With HSE06 hybrid DFT, we obtain for NbCo2 (P63/mmc) (-3% biaxial strain in the (10-10) plane) a calculated band-gap energy of 0.00 eV. In the lab, unstrained NbCo2 (MgCu2 type, Fd-3m) shows a band gap of 0 eV (a metal, no gap). Calculations on wurtzite-derived Mg2PN3 (under uniaxial strain of -1.2% in the [010] direction) with HSE06 hybrid DFT yield a calculated band-gap energy of 5.20 eV. When unstrained Mg2PN3 (Cmc21) is measured, the band gap is 5.3 eV (powder, N K-edge X-ray emission and absorption spectroscopy).